DFT results

Formula, Symmetry, Case, Theory, Remark, Result, experiment
orthorhombic Tl2Cu2SnS4, "Ibam, #72", -, "HSE06, corrected for spin-orbit coupling", -, calculated minimum direct band gap 1.61 eV, -
orthorhombic HoCoO3, "Pnma, #62", lattice parameters and atomic positions from r2SCAN+U, "PBEsol+DMFT at 600 K, paramagnetic", 4f levels left out, calculated electronic band gap 0.8 eV, -
MnNi, P4/mmm, -, LAK, -, ΔE_f -0.4 eV per atom, -
rhombohedral Th3N4, "R-3m, #166", -, optB88-vdW, -, volume per atom 17 Å3/atom, volume = 16.94 Å³/atom (diffraction)
cubic CsPbCl3, Pm-3m, -, GGA-PBEsol, -, isotropic shear modulus 10.0 GPa; polycrystalline Young's modulus E 26.4 GPa; isotropic Poisson ratio ν 0.322; elastic stiffness c11 58.5 GPa; elastic stiffness c12 8.0 GPa; elastic stiffness c13 8.0 GPa, "shear modulus = 5.67 GPa (cubic perovskite, single crystal, 323 K, isotropic Hill average from single-crystal elastic constants, ultrasonic pulse), Poisson's ratio = 0.373 (cubic perovskite, single crystal, 323 K, isotropic Hill average from single-crystal elastic constants, ultrasonic pulse)"
cubic Laves phase LaIr2, -, -, vdW-DF2, -, ΔE_f -0.8 eV per atom, -
tetragonal Zn3P2S8, "P-4n2, #118", -, PBE0, -, ΔE_f -0.6 eV per atom, -
cubic CsSnCl3, -, r2SCAN+rVV10 optimized structure, G0W0@r²SCAN, -, calculated minimum direct band gap 1.87 eV, "band gap = 2.83 eV (cubic perovskite, powder, 300 K, UV-visible diffuse reflectance)"
layered LiVO2, R-3m, -, RPBE, -, ΔE_f -2.1 eV per atom, -
orthorhombic YCu2, "Imma, #74", -, revTPSS, -, cell parameter a 4.252 angstrom; unit cell dimension b 6.752 angstrom; c-axis lattice parameter 7.207 angstrom, "a = 4.308, b = 6.891, c = 7.303 Å (diffraction, on the paper's own axes)"
OsO2, P42/mnm, -, SCAN, -, ΔE_f -1.0 eV per atom, "formation enthalpy = -295 kJ/mol (tetragonal, 298 K)"
Ru3Sn7, Im-3m, -, AM05, -, cell parameter a 9.327 angstrom, a = 9.351 Å (Ir3Sn7 type (D8f))
wolframite InTaO4, "P2/c, #13", -, r²SCAN, -, bulk modulus K 190 GPa, "bulk modulus = 179 GPa (powder, X-ray diffraction under pressure)"
monoclinic Zn2P2S6, "C2/m, #12", -, vdW-DF3-opt2, -, cell parameter a 5.957 angstrom; unit cell dimension b 10.316 angstrom; c-axis lattice parameter 6.699 angstrom; β angle 107.13 deg, "a = 5.98, b = 10.347, c = 6.806 Å (295 K, powder XRD, on the paper's own axes)"
zabuyelite (Li2CO3), -, -, r²SCAN0, -, static relative permittivity 5, "static permittivity = 4.9 (291 K, at 0.2 MHz)"
orthorhombic CsNbB2O6, "Pmn21, #31", -, BLYP, -, calculated minimum direct band gap 3.69 eV, -
hexagonal V2CAs, "P63/mmc, #194", -, OFR2, -, volume per atom 12 Å3/atom, -
Y-124 (Ba2YCu4O8), -, -, PBE0, -, volume per atom 14 Å3/atom, "volume = 13.49 Å³/atom (295 K, diffraction)"
monoclinic SrCrO4, "P21/c, #14", -, r²SCANh, -, calculated minimum direct band gap 4.08 eV, -
monoclinic Li2ZnSnSe4, "Pc, #7", -, "HSE06, corrected for spin-orbit coupling", -, calculated minimum direct band gap 2.49 eV, "band gap = 2.0 eV (powder, diffuse reflectance)"
pyrite-type RhSe2, -, -, revPBE+D3, -, Rh spin magnetic moment m_s 0.00 μB, -
1T-FeI2, -, -, GGA-PBEsol, -, volume per atom 29 Å3/atom, -
monoclinic TiCl4, "P21/c, #14", -, r²SCAN+D4, -, cell parameter a 9.686 angstrom; unit cell dimension b 6.482 angstrom; c-axis lattice parameter 9.706 angstrom; β angle 102.05 deg, -
CeNi2Al3, P6/mmm, -, optB88-vdW, -, cell parameter a 5.293 angstrom; c-axis lattice parameter 4.029 angstrom, "a = 5.329, c = 4.052 Å (polycrystal, powder X-ray diffraction)"
Ba2TiO4, P21/c, -, SCAN, -, calculated minimum direct band gap 4.90 eV, -
triclinic K2Mn(SO4)2·2H2O, "P-1, #2", -, GGA-PBEsol, in its own antiferromagnetic order, net spin moment 0.0 μ_B/atom, -
tetragonal CsAg5Te3, "P42/mnm, #136", -, GGA-PBE, -, ΔE_f -0.3 eV per atom, -
tetragonal Na3MoO4Cl, "P4/nmm, #129", -, BLYP, -, ΔE_f -2.2 eV per atom, -
rhombohedral B6P, "R-3m, #166", -, r²SCANh, -, ΔE_f -0.3 eV per atom, "formation enthalpy = -129.7 kJ/mol, or -0.19204 eV/atom (298 K, from white phosphorus; uncertainty up to 25 kcal/mol; assumed Debye temperature used, vapour equilibrium)"
tetragonal Co2B, "I4/mcm, #140", -, HSE06+D3, -, cell parameter a 5.066 angstrom; c-axis lattice parameter 4.064 angstrom, "a = 5.012, c = 4.22 Å (C16 (CuAl2 type))"
γ′-Ni3Al, Pm-3m, -, "r²SCAN, at 300 K with vibrations", -, volume per atom 11 Å3/atom, -
monoclinic CuP2, "P21/c, #14", at the r²SCAN equilibrium geometry, HSE06 with spin-orbit coupling, -, calculated electronic band gap 1.5 eV, band gap = 1.51 eV (optical absorption edge at room temperature)